Computed values

r²SCAN predicts that the (001) surface of Ca5Pd2Sb (calcium palladium antimonide) [I4/mcm, tetragonal] has a r2SCAN E_ads(H2S, molecular) of -0.71 eV.
r2SCAN+rVV10 predicts that TlNdTe4 [P4/nbm] has a shear modulus of 19 GPa and a modulus of elasticity of 49 GPa.
r2SCAN+rVV10 predicts that the (001) surface of Ta2VS6 (tantalum vanadium sulfide) [Cm, monoclinic] has a surface formation energy of 0.2 J m⁻².
r²SCAN predicts that Sc3Hf2Sb3 [P63/mcm] has a crystal elongation from the Wulff construction of 1, an equilibrium morphology flatness of 1.01, an area fraction of the dominant facet family in the Wulff shape of 37.9 %, an average surface energy of the equilibrium crystal shape of 1.27 J m⁻², an E_form (5 nm NP) of -0.596 eV atom⁻¹ and a Wadell sphericity of the Wulff polyhedron of 0.96.
HSE gives kutnohorite CaMn(CO3)2 a calculated min. direct gap of 5.54 eV.
the study of adsorption in HSE06+D4 (starting from r2SCAN+rVV10's structures) predicts that the AuAsTe(100) surface [C2/m, monoclinic] has a H adsorption energy (HSE06+D4) of 0.39 eV.
r²SCAN predicts that the (310) surface of ZnBe2S3 [Cmc21] has a surface formation energy of 0.6 J m⁻².
r2SCAN+rVV10 gives Y2HgTe (yttrium mercury telluride) [Cmcm, orthorhombic] a mean atomic volume of 28 Å^3/atom.
r²SCAN predicts that the (100) surface of AcGaO3 (actinium gallium oxide) [Pm-3m, cubic] has a surface formation energy of 1.7 J m⁻².
r²SCAN gives the (110) surface of NbCoSn [F-43m] a r2SCAN E_ads(NH3, molecular) of -1.37 eV.
r²SCAN predicts that the (11-2) surface of BaPd2Bi2 intermetallic [P2_1/m, monoclinic] has a vacuum work function of 3.7 eV.
HSE gives Zr4Sb2O11 [C2/c] a calculated min. direct gap of 4.53 eV.
r²SCAN predicts that the (1-12) surface of Ba4Fe4O11 (barium iron oxide) [P1, triclinic] (remark: may be polar) has a surface formation energy of 0.8 J m⁻².
r²SCAN predicts that Co2ZrSn intermetallic [P4/mmm, tetragonal] has a magnetization M of 0.0 μB per atom. Measurements on Co2ZrSn (L2_1, Fm-3m) find a saturation moment per atom of 0.378 μB.
r2SCAN+rVV10 gives Ca3WO6 (calcium tungsten oxide) [R3, rhombohedral] a mean atomic volume of 13 Å^3/atom. In experiments on Ca3WO6 (P21/c), the volume is 12.91 Å³/atom (diffraction).
GGA-PBEsol predicts that Zn8Ga15ZrO32 (zinc gallium zirconium oxide) [R-3m, rhombohedral] has a magnetization M of 0.0 μB per atom.
r²SCAN predicts that Al3BC [P6_3/mmc, hexagonal] has a mass per unit volume of 2.85 g/cm^3, a ΔE vs. competing phases of 8 meV atom⁻¹ and an atomization energy per atom of 5.11 eV atom⁻¹.
r²SCAN predicts that Sc2MgCu3 [P4/mmm] has a formation enthalpy of -0.2 eV atom⁻¹.
GGA-PBEsol predicts that MoB [I41/amd] has a shear modulus of 217 GPa and a modulus of elasticity of 535 GPa. In the lab, it shows a Young's modulus of 345 GPa (α, 298 K).
G0W0@r2SCAN predicts that Na2Mo3Te3O16 [C2] has a calculated Eg (G0W0) of 4.23 eV. In experiments on it, the band gap is 2.95 eV.
HSE predicts that HgGaSbTe [Pmn2_1, orthorhombic] has a calculated min. direct gap of 0.28 eV and a calculated band gap including spin-orbit coupling of 0.07 eV.
HSE predicts that SrZn2O3 (strontium zinc oxide) [Cmc2_1, orthorhombic] has a calculated band gap of 3.3 eV.
r²SCAN gives FeSi-type MnSi a mass per unit volume of 5.83 g/cm^3, a ΔE vs. competing phases of -11 meV atom⁻¹, an atomization energy per atom of 4.28 eV atom⁻¹ and a N(EF) of 0.25 per eV per atom. Measurements on MnSi (P213) find a density of 5.85 g/cm³ (cubic, theoretical density).
band alignment (HSE06, as a correction to r2SCAN) predicts that the Ca2GeO4(100) surface [Pnma, orthorhombic] (against: SiC) has a conduction-band discontinuity ΔEC relative to cubic SiC at the HSE06 level of 4.17 eV, a HSE06 hole injection barrier from cubic SiC of -0.94 eV and a HSE06 limiting barrier height for carriers from cubic SiC at the most stable facet of -0.94 eV.
r2SCAN+rVV10 gives the (10-1) surface of Hg3Cd8OsTe12 (mercury cadmium osmium telluride) [P1, triclinic] a surface formation energy of 0.3 J m⁻².
B3LYP gives Cu8CdZn15Al8S32 [I-4] a calculated band gap of 3.1 eV.
r²SCAN predicts that the (22-1) surface of Zn16HfTi7O32 (zinc hafnium titanium oxide) [C2/m, monoclinic] (remark: may be polar) has a surface formation energy of 1.4 J m⁻².
a fit to the RPA's screening (on r2SCAN's bands) gives alpha-AgVO3 an inverse screening length μ of 1.32 Å⁻¹.
r2SCAN+rVV10 predicts that Rb2CuTaSe4 (rubidium copper tantalum selenide) [Fddd, orthorhombic] has a formation enthalpy of -1.1 eV atom⁻¹.
r2SCAN+rVV10 gives a neutral Cu vacancy (VCu) in Cu3InTe4 (copper indium telluride) [P-4m2, tetragonal] a net moment change per monovacancy (ΔM_vac) of 0.00 μB.
r²SCAN gives Sr2YTaO6 (strontium yttrium tantalum oxide) [I4/m, tetragonal] a mass per unit volume of 6.36 g/cm^3, a ΔE vs. competing phases of 16 meV atom⁻¹ and an atomization energy per atom of 6.73 eV atom⁻¹.
r²SCAN gives the (0001) surface of BaZnGe (barium zinc germanide) [P6_3/mmc, hexagonal] a r2SCAN E_ads(H2, molecular) of -0.09 eV.